First-principles data

We ran r2SCAN on KGeVO₄ (Pna2₁, #33) and found that its largest on-site spin moment is 1.820 Bohr magnetons.

When NiNb₂O₆ (P1̄, #2) is calculated with HSE06, the largest on-site spin moment is 1.686 Bohr magnetons.

In experiments on MnS (α, Fm-3m), the ordered moment is 5 μB (for Mn, low temperature, neutron diffraction). We ran PBE on MnS (Cmc2₁, #36) and found that its largest on-site spin moment is 3.978 Bohr magnetons.

When CsLuMn2O6 (P-6m2) (at 6 GPa) is calculated with SCAN, the largest on-site spin moment is 2.662 Bohr magnetons.

We ran r2SCAN on Cd₄Co₆MoO₁₆ (Fmm2, #42) and found that its largest on-site spin moment is 2.890 Bohr magnetons.

We ran HSE06 on Ni₃SO₆ (R3, #146) (-0.75% biaxial strain in the (0001) plane) (remark: not the ground state) and found that its largest on-site spin moment is 1.708 Bohr magnetons.

When Cs2LaV2O7 (P-1) is calculated with r2SCAN, the largest on-site spin moment is 0.930 Bohr magnetons.

Experimentally, Sr2NiMoO6 (I4/m) has an ordered moment of 1.88 μB (for Ni, 20 K, neutron powder diffraction). We ran PBEsol on Sr₂NiMoO₆ (I4/m, #87) and found that its largest on-site spin moment is 1.543 Bohr magnetons.

We ran PBE on a sheet of FeCl3 and found that its largest on-site spin moment is 3.761 Bohr magnetons.

We ran PBE+U on Cs₂LiNi₃F₁₂ (C2/m, #12) and found that its largest on-site spin moment is 1.080 Bohr magnetons.

When HoAgS₂ (I4₁/amd, #141) (on the lattice of HoAgSe2) is calculated with PBEsol, the largest on-site spin moment is 3.687 Bohr magnetons.

We ran r2SCAN on EuAl₂Si₂ (P3̄m1, #164) (+1.5% uniaxial strain along [0001], other dimensions held) and found that its largest on-site spin moment is 6.472 Bohr magnetons.

When Mn9CrV2O16 (C2/m) is calculated with r2SCAN, the largest on-site spin moment is 4.530 Bohr magnetons.

We ran PBEsol on Bi₂FeAlO₆ (P4/mmm, #123) (remark: doubtful) and found that its largest on-site spin moment is 1.921 Bohr magnetons.

We ran r2SCAN on ZnFeCr₄S₈ (F4̄3m, #216) (remark: not the ground state) and found that its largest on-site spin moment is 3.251 Bohr magnetons.

We ran PBE+U on Zn3Mn4O6F6 (I-43m) and found that its largest on-site spin moment is 4.210 Bohr magnetons.

We ran PBE+U on Sr₃Ru₂MnO₉ (P6₃mc, #186) and found that its largest on-site spin moment is 4.260 Bohr magnetons.

We ran r2SCAN on Ir2CoAl3 (C2/m) (+1.2% uniaxial strain along [010]) and found that its largest on-site spin moment is 0.897 Bohr magnetons.

When CsKCr₄O₉ (C2/m, #12) is calculated with PBE+U, the largest on-site spin moment is 2.870 Bohr magnetons.

We ran PBE on SrCrGa₃ (P2₁/m, #11) and found that its largest on-site spin moment is 3.380 Bohr magnetons.

When NiMnV₂O₇ (C2, #5) is calculated with PBEsol, the largest on-site spin moment is 3.615 Bohr magnetons.

We ran PBE+U on K6Mn2O5 (P42/mnm) and found that its largest on-site spin moment is 4.400 Bohr magnetons.

When CaMnF₄ (I4/mcm, #140) (-1.2% biaxial strain in the (001) plane) is calculated with PBE, the largest on-site spin moment is 4.157 Bohr magnetons, the elastic strain energy is 1.681 meV per atom and the average in-plane stress (tensile positive) is -1.702 GPa.

We ran PBE on SrPbNd₄O₈ (Amm2, #38) (remark: doubtful: the run may have ended in a false, metastable or unconverged electronic or spin state) and found that its largest on-site spin moment is 2.873 Bohr magnetons.

Experimentally, unstrained BiFeO3 (R3c) has an ordered moment of 3.75 μB (for Fe). When rhombohedral BiFeO₃ (+1.5% biaxial strain in the (0001) plane, other dimensions held) is calculated with PBEsol, the largest on-site spin moment is 3.647 Bohr magnetons and the average in-plane stress (tensile positive) is 5.015 GPa.

We ran PBE+U on Rb₂Na₃CrO₄ (Ibam, #72) and found that its largest on-site spin moment is 2.850 Bohr magnetons.

We ran PBE on Y₃MnNi₅ (R3̄, #148) and found that its largest on-site spin moment is 3.330 Bohr magnetons.

We ran PBE+U on K₂NiGaF₇ (Imma, #74) and found that its largest on-site spin moment is 1.850 Bohr magnetons.

When Sr4HfMn3O12 (Cmmm) is calculated with PBE+U, the largest on-site spin moment is 3.270 Bohr magnetons.

We ran LAK on stannite-type Cu₂CoSiS₄ and found that its largest on-site spin moment is 2.424 Bohr magnetons.

When a 2D form of VS₂ (on the lattice of TaS2) is calculated with RPBE, the largest on-site spin moment is 0.943 Bohr magnetons.

We ran PBE on PbBi₂RuO₆ (R32, #155) (at 6 GPa) and found that its largest on-site spin moment is 1.342 Bohr magnetons.